DFT results

HfZr3Se8 [P-4m2] was studied in PET-MAD-S 1.6 (machine-learned potential), where its volume equals 24.4 Å³/atom.
Hf2ZrTiO8 [P2, monoclinic] (+0.8% [001] uniaxial strain) was studied in PBE, where its volume equals 13.7 Å³/atom.
Within LDA, zinc-blende indium monophosphide is found to have a volume of 24.6 Å³/atom. In experiments on it, the volume is 25.27 Å³/atom (diffraction).
B12GeC2 [Cm, monoclinic] (-2.4% [001] uniaxial strain) was studied in PBEsol, where its volume equals 7.9 Å³/atom.
Within PBE+D3(BJ), WMo2VS8 [Pmm2, orthorhombic] ((100) in-plane biaxial strain of -0.75%) is found to have a volume of 16.8 Å³/atom.
MoReS2Se2 [R3m, rhombohedral] was studied in PBE+D3(BJ), where its volume equals 18.1 Å³/atom.
platinum monosilicide [Pm-3m, cubic] was studied in r2SCAN, where its volume equals 14.2 Å³/atom. Experiment gives PtSi (Pnma) a volume of 14.95 Å³/atom (diffraction).
Ga7As6Sb [I-4m2, tetragonal] ((001) in-plane biaxial strain of +0.8%) was studied in GFN1-xTB (tight binding), where its volume equals 25.0 Å³/atom.